Simulation summary

| Compound | Symmetry | System | experimental value | Theory | Computed band gap E_g [eV] |
|---|---|---|---|---|---|
| PbSnO3 | Fd-3m, No. 227 | P = 2 GPa | PbSnO3 (Fd-3m) at ambient pressure: band gap 2.8 eV (powder, UV-vis diffuse reflectance) | DFT-r2SCAN | 0.00 |
| Sc2ZrNiCu2Al3 | Amm2, No. 38 | under biaxial strain of +0.75% in the (100) plane | - | r2SCAN+rVV10 | 0.00 |
| Sn4GeS4Se6 | P3m1, No. 156 | - | - | HSE06+D3 | 0.65 |
| LaPdZn | Pnma, No. 62 | uniaxial [001] strain of +2%, laterally clamped | - | DFT-PBEsol | 0.00 |